## RhPt8Al2(001) slab (C2/m, #12), thickness t = 5.9 Å
HSEsol results
WF: 4.98 eV

## ScAg2Al3 (P6/mmm, #191)
r²SCAN results
electronic DOS in a window of about ±0.4 eV centered on the Fermi energy: 0.295 states/eV per atom

## Ni3In2Se2 (R-3m, #166), substitutional Fe on the Ni site, site fraction 1/12
HSE results
remark: doubtful: the cells may be in different spin or electronic states, so their differences needn't come from the stated change
substitution energy: 0.08 eV

## ThCl4 (I41/a)
r²SCAN results
mean atomic volume: 27.3 Å³ per atom
observed: ThCl4 (I41/amd): volume = 26.98 Å³/atom (diffraction)

## Mn (R-3m), (10-11) surface, 10.6 Å film
optPBE-vdW results
remark: doubtful
WF: 4.86 eV
observed: Mn (I-43m): work function = 4.14 eV (contact potential)

## Ti3Al (Pmmn, #59)
GGA-PBEsol results
calculated electronic band gap: 0.00 eV
observed: Ti3Al (P63/mmc): band gap = 0 eV (metallic, no gap)

## Ti3Ru(110) slab (Fm-3m, #225), thickness t = 11.0 Å
BEEF-vdW results
remark: doubtful
surface energy: 1.97 J/m2

## FeSO4(100) slab (Pmn21, #31), thickness t = 5.9 Å
HSE results
remark: not the ground state
E_vac − E_CBM: 2.99 eV